{"compound": "monoclinic Ga₆P₄SbAs", "space_group": "Pm, No. 6", "method": "PET-MAD-S 1.6+D3(BJ) (machine-learned potential)", "volume [Å^3/atom]": 22}
{"compound": "rock-salt LiCl", "space_group": "Fm-3m", "system": "+3% biaxial strain in the (111) plane", "observed": "unstrained LiCl (Fm-3m): volume = 17.00 Å³/atom (diffraction)", "method": "GGA-PBE", "volume [Å^3/atom]": 18}